{"formula": "Ba2GaTaO6", "sg": "P-3m1", "xc": "r²SCAN", "theoretical minimum vertical gap between the valence and conduction bands [eV]": 4.22}
{"formula": "ThBaS3", "sg": "Cmcm", "xc": "HSE06", "theoretical minimum vertical gap between the valence and conduction bands [eV]": 2.96, "theoretical fundamental gap including spin–orbit effects [eV]": 2.77}
{"formula": "TiMgN2", "sg": "P4/nmm", "xc": "r²SCAN", "theoretical minimum vertical gap between the valence and conduction bands [eV]": 1.12}
{"formula": "calcite-type InBO3", "sg": "R-3c", "xc": "r2SCANh", "theoretical minimum vertical gap between the valence and conduction bands [eV]": 5.06, "mass per unit volume [g/cc]": 5.54, "energy above the lowest-energy combination of other phases [meV/atom]": -96}
{"formula": "Al4Si3O12", "sg": "P-1", "xc": "HSE06", "theoretical minimum vertical gap between the valence and conduction bands [eV]": 7.33}
{"formula": "CuLiSiS3", "sg": "Cc", "xc": "HSE06", "theoretical minimum vertical gap between the valence and conduction bands [eV]": 3.28}
{"formula": "KSr4P2I3", "sg": "P-3m1", "xc": "HSE06", "theoretical minimum vertical gap between the valence and conduction bands [eV]": 2.60}
{"formula": "MgAl2O4", "sg": "P4122", "xc": "HSE06", "theoretical minimum vertical gap between the valence and conduction bands [eV]": 7.06}
{"formula": "LiLa2SbO6", "sg": "P21/c", "xc": "HSE06", "theoretical minimum vertical gap between the valence and conduction bands [eV]": 6.29, "theoretical fundamental gap including spin–orbit effects [eV]": 6.01}
{"formula": "ZrCuSiAs-type ZnLaAsO", "xc": "HSE06", "theoretical minimum vertical gap between the valence and conduction bands [eV]": 1.29, "observed": "band gap 1.5 eV (tetragonal ZrCuSiAs-type, quoted from earlier work)"}
{"formula": "Ga7Se10", "sg": "R32", "xc": "HSE06", "theoretical minimum vertical gap between the valence and conduction bands [eV]": 2.59, "theoretical fundamental gap including spin–orbit effects [eV]": 2.53}
{"formula": "CsTi2P3O12", "sg": "R-3c", "xc": "HSE06", "theoretical minimum vertical gap between the valence and conduction bands [eV]": 4.54, "mass per unit volume [g/cc]": 3.59, "energy above the lowest-energy combination of other phases [meV/atom]": -3}